DFT results

We ran HSE06 on a sheet of Sb2Se2Te in R-3m (1 layer) and found that its valence band maximum below the vacuum level is 5.8 eV.
In the lab, MgCO3 (R-3c) shows a = 4.633, c = 15.016 Å (magnesite, synthetic). When magnesite (MgCO3) is calculated with r2SCAN, the cell length a is 4.634 Å and the length of lattice vector c is 14.89 Å.
When the (11-20) surface of Sr2NI in R-3m (7.9 Å thick layer) is calculated with PBEsol+D3(BJ), the calculated direct gap Eg,dir is 1.323 eV.
Experiment gives HfSiO4 (I41/amd) a volume of 10.73 Å³/atom (diffraction). We ran PBEsol on HfSiO4 in P21/c and found that its cell volume per atom is 10 Å³/atom.
We ran PBE+D3(BJ) on the (11-20) surface of GaAlAsSb in P3m1 (10.6 Å thick layer) and found that its conduction band minimum below the vacuum level is 3.8 eV.
When InAlPSb in R3m is calculated with PET-OMat-S (machine-learned potential), the cell volume per atom is 28 Å³/atom.
We ran PBEsol on the (001) surface of Fe2As in P4/nmm (11.5 Å thick layer) and found that its nearest-neighbor distance averaged over all atoms is 2.383 Å, its slab thickness d between the centres of the outermost atoms is 9.152 Å and its minimum atomic pair distance r_min is 2.315 Å.
We ran PET-MAD-S 1.6 (machine-learned potential) on the (11-20) surface of HfTaN2 in P-6m2 (6.0 Å thick layer) and found that its surface formation energy is 2.8 J/m2.
In experiments on SnSe (Fm-3m), the volume is 27.27 Å³/atom (diffraction). When rock-salt SnSe in Fm-3m is calculated with PBE, the cell volume per atom is 28 Å³/atom.
When a sheet of As4Se3S3 is calculated with LDA (remark: doubtful), the valence band maximum below the vacuum level is 5.3 eV.
When a neutral Ag vacancy in cuprite-type Ag2O in Pn-3m (48-atom cell, O-rich) is calculated with MACE-MPA-0 (machine-learned potential), the E_f is 0.0 eV.
As measured, NaCl (Fm-3m) has an ionisation energy of 8.54 eV (photoelectric threshold). When the (110) surface of NaCl (16.1 Å thick layer) is calculated with PBE, the valence band maximum below the vacuum level is 6.3 eV.
When GaBP2 in P3m1 is calculated with PBE, the cell volume per atom is 16 Å³/atom.
When the (110) surface of AgCu in P4/nmm (7.9 Å film) is calculated with r2SCAN (remark: doubtful: the k-mesh, or the interpolation on it, may be too coarse), the D(E) averaged from about 0.2 eV below to about 0.2 eV above EF is 0.341 states/eV per atom.
When Li2TiMoO6 in R3 is calculated with PET-MAD-S 1.6+D3(BJ) (machine-learned potential), the c44 is 44.90 GPa.
We ran PBE on Hf3TiO8 in Immm (remark: doubtful: the cell and its end members may not have kept one structure) and found that its energy of mixing ΔE_mix (reference states: TiO2 and HfO2, both in space group P42/mnm) is 17.33 meV atom⁻¹.
When the Bi_Ge defect in GeSi4C in P3m1 (1 of 4 replaced) is calculated with r2SCAN, the cell length a is 3.664 Å, the length of lattice vector c is 9.176 Å, the average distance from the dopant site to its nearest neighbor is 2.327 Å and the ΔV/V (per-atom volumes) is 3.352 %.
We ran r2SCAN+D3(BJ) on CeSn3 in Pm-3m (remark: doubtful) and found that its Fermi velocity averaged over the Fermi surface is 2.995 10⁵ m/s.
We ran LDA on a sheet of rhombohedral Bi2Se3 in R-3m (2 layers) and found that its conduction band minimum below the vacuum level is 5.5 eV.
When Co4Pd in Immm is calculated with PW91, the calculated E_gap is 0.0 eV.
When the (100) surface of ZrTiO4 in I-4m2 (5.8 Å thick layer) is calculated with PBE, the conduction band minimum below the vacuum level is 4.1 eV.
We ran PBE+D3(BJ) on CdI2-type MgI2 in P-3m1 and found that its harmonic average of the effective mass of holes over crystal directions is 0.685 m0.
We ran LDA on the (100) surface of MgAlB4 in Immm (6.1 Å thick layer) and found that its vacuum work function is 4.9 eV.
When the (010) surface of Mg5S3Se2 in Cm (4.1 Å thick layer) is calculated with PBEsol, the conduction band minimum below the vacuum level is 3.3 eV.
We ran PBE on an isolated sheet of HfZrTiSe6 and found that its cell length a is 6.431 Å and its vertical distance between the top and bottom atoms is 3.130 Å.
We ran PBE+D3(BJ) on a sheet of Y2C2IBr in Cm (1 layer) and found that its D(E) averaged from about 0.2 eV below to about 0.2 eV above EF is 0.296 states/eV per atom.
When the (010) surface of VCoSi in Pnma (5.3 Å film) is calculated with PBEsol, the surface formation energy is 3.3 J/m2.
When the (10-10) surface of Sc2InAl3N6 in P31m (14.8 Å film) is calculated with PBE (remark: doubtful: it includes the strain energy of another functional's geometry), the surface formation energy is 1.3 J/m2.
We ran PBE on RhAsSe3 in C2/m and found that its calculated E_gap is 0.0 eV.
We ran PET-MAD-S 1.6 (machine-learned potential) on Cd2NF in R-3m (remark: without LO-TO splitting) and found that its maximum zone-center phonon frequency (no LO-TO splitting) is 418 1/cm.
When the (100) surface of Ge4Si in C2/m (11.4 Å film, hydrogen-capped) is calculated with SevenNet-l3i5 (machine-learned potential) (remark: doubtful: the cell's symmetry or starting geometry may have kept it from a lower structure), the γ (relative to bulk and molecular H2) is 0.511 J/m2.
As measured, bulk Li2GeO3 (Cmc21) has an optical gap of 6.0 eV. We ran HSE06@PBE on the (100) surface of Li2GeO3 in Cmc21 (4.8 Å thick layer) and found that its calculated direct gap Eg,dir is 5.514 eV.